SF6 (P-3m1): calculated and measured properties

Volume. Calculations give 11.87 Å³/atom with r²SCAN+rVV10. Experiment gives 12.78 Å³/atom (diffraction).